{"compound": "titanium monosilicide", "space_group": "#65", "system": "(001) plane strained biaxially by -1.5%", "method": "PET-OMAD-S (machine-learned potential)", "strain-induced change in total energy [meV/atom]": 5.002, "⟨σ∥⟩ (tension positive) [GPa]": -3.823}
{"compound": "Cu2 Ni1", "space_group": "#225", "method": "PET-MAD-S 1.6 (machine-learned potential)", "remark": "without LO-TO splitting", "highest phonon wavenumber at q = 0 (without LO–TO splitting) [cm-1]": 275}
{"compound": "Cl6 Ti1 V1", "space_group": "#162", "system": "-0.8% axial strain in the [0001] direction", "method": "PBE+D3(BJ)", "total magnetic moment per atom [μB per atom]": 0.25}
{"compound": "Ge2 O8 Si1 Sn1", "space_group": "#65", "system": "-1% axial strain in the [100] direction", "method": "DFT (LDA)", "calculated lowest direct bandgap [eV]": 1.776}
{"compound": "Co1 Rh1", "space_group": "#187", "system": "(0001) plane strained biaxially by -2%", "method": "PET-OMat-S (machine-learned potential)", "strain-induced change in total energy [meV/atom]": 10.43, "⟨σ∥⟩ (tension positive) [GPa]": -6.231}
{"compound": "AuCu3As2", "space_group": "P-4m2", "method": "MACE-MPA-0 (machine-learned potential)", "bulk modulus K [GPa]": 104}
{"compound": "Cd1 Cu1 S2", "space_group": "#156", "method": "r²SCAN+D3(BJ)", "calculated electronic band gap [eV]": 0.00}
{"compound": "Ge1 Ni4 O8 Ti1", "space_group": "#216", "system": "(111) plane strained biaxially by +2.25%, remaining dimensions unchanged", "method": "PET-OMat-S (machine-learned potential)", "strain-induced change in total energy [meV/atom]": 12.84, "⟨σ∥⟩ (tension positive) [GPa]": 8.267}
{"compound": "As3 Cl1 I2 Sn6", "space_group": "#12", "system": "pressurized to 1.5 GPa", "method": "DFT-PBE", "lattice parameter a [angstrom]": 7.392, "unit cell dimension b [angstrom]": 12.84, "unit-cell parameter c [angstrom]": 7.837, "density [g cm⁻³]": 5.775, "mean nearest-neighbour distance [angstrom]": 2.991, "minimum first-shell coordination distance d_min of As [angstrom]": 2.882}
{"compound": "Ti₄AlN₃ MAX phase", "system": "(0001) plane strained biaxially by +0.8%", "method": "DFT-PBEsol", "lattice parameter a [angstrom]": 2.989, "unit-cell parameter c [angstrom]": 23.15, "density [g cm⁻³]": 4.829, "mean nearest-neighbour distance [angstrom]": 2.172, "minimum first-shell coordination distance d_min of Ti [angstrom]": 2.057, "largest Ti–ligand distance in the first coordination shell [angstrom]": 2.126, "measured": "unstrained Ti4AlN3 (P63/mmc): a = 2.99, c = 23.37 Å, density = 4.6 g/cm³ (polycrystal, under 1 vol% TiN)"}
{"compound": "Ba1 O6 Sr1 Zr2", "space_group": "#225", "system": "pressurized to 16 GPa", "method": "DFT-PBEsol", "average volume per atom [A^3/atom]": 13.3}
{"compound": "Al1 As2 Ga2 In1 N2", "space_group": "#156", "method": "r²SCAN+rVV10", "calculated electronic band gap [eV]": 0.00}
{"compound": "Br1 Mg2 Sb1", "space_group": "#160", "method": "SevenNet-0+D3(BJ) (machine-learned potential)", "remark": "doubtful: it relaxed to a cell whose proportions differ from the given one's by over 8%; without LO-TO splitting", "highest phonon wavenumber at q = 0 (without LO–TO splitting) [cm-1]": 285}
{"compound": "MoSiC2", "space_group": "P-4m2", "method": "DFT-PBEsol", "density [g cm⁻³]": 5.288, "mean nearest-neighbour distance [angstrom]": 1.935, "lattice parameter a [angstrom]": 3.120, "unit-cell parameter c [angstrom]": 4.776, "⟨d⟩ from the Mo site to its 4 NNs [angstrom]": 2.028}
{"compound": "WC-type molybdenum mononitride", "system": "(0001) plane strained biaxially by -3%", "method": "DFT-PBE", "density of states within about 0.2 eV of the Fermi energy [states/eV per atom]": 0.538, "average band velocity magnitude at EF [10⁵ m/s]": 6.597, "strain-induced change in total energy [meV/atom]": 39.06, "⟨σ∥⟩ (tension positive) [GPa]": -21.44}
{"compound": "ordered Hf₀.₅Ti₀.₅O₂", "space_group": "#119", "method": "HSEsol", "calculated electronic band gap [eV]": 3.83, "measured": "Hf0.5Ti0.5O2 (orthorhombic, Pbcn): optical gap = 3.42 eV (film, as deposited, indirect allowed transition, XPS Hf:Ti 0.48:0.52, optical absorption)"}
{"compound": "Ba4 Fe1 Ni1 O8", "space_group": "#7", "system": "(001) plane strained biaxially by +2.25%, remaining dimensions unchanged", "method": "DFT-PBE", "total magnetic moment per atom [μB per atom]": 0.43}
{"compound": "S8 Sn1 Ta3", "system": "isolated sheet, using the Ti₃SnS₈ cell parameters", "method": "optB86b-vdW", "remark": "doubtful", "density of states within about 0.2 eV of the Fermi energy [states/eV per atom]": 0.509}
{"compound": "Co5 Ru1", "space_group": "#38", "system": "(100) plane strained biaxially by +3%, remaining dimensions unchanged", "method": "DFT-PBE", "density of states within about 0.2 eV of the Fermi energy [states/eV per atom]": 1.124, "spin polarization near EF [%]": -20.11, "maximum local spin moment [μ_B]": 1.724}
{"compound": "LiMnS2", "space_group": "R-3m", "system": "-1.5% biaxial strain in the (10-10) plane", "method": "DFT-PBE", "remark": "not the ground state", "unit-cell parameter c [angstrom]": 17.82, "density [g cm⁻³]": 3.280, "mean nearest-neighbour distance [angstrom]": 2.471, "minimum first-shell coordination distance d_min of Mn [angstrom]": 2.432, "largest Mn–ligand distance in the first coordination shell [angstrom]": 2.484, "εzz (z normal to the (101̄0) plane) [%]": 1.103}
{"compound": "Ge1 O6 Si1 W1", "space_group": "#3", "system": "(010) plane strained biaxially by +1.6%", "method": "rev-vdW-DF2", "strain-induced change in total energy [meV/atom]": 2.130, "⟨σ∥⟩ (tension positive) [GPa]": 1.348}
{"compound": "open-framework elemental silicon (Si24)", "space_group": "#63", "system": "(100) plane strained biaxially by +1.5%", "method": "DFT-PBEsol", "calculated lowest direct bandgap [eV]": 0.565, "measured": "unstrained Si (Cmcm): smallest direct gap = 1.39 eV (powder, optical absorption edge)"}
{"compound": "Al2 N1 P1", "space_group": "#115", "method": "RPBE", "remark": "without LO-TO splitting", "highest phonon wavenumber at q = 0 (without LO–TO splitting) [cm-1]": 505}
{"compound": "Ga2InAs2Sb", "space_group": "Cm", "method": "PW91", "remark": "doubtful: it includes the strain energy of another functional's geometry", "E_f [eV atom⁻¹]": -0.25}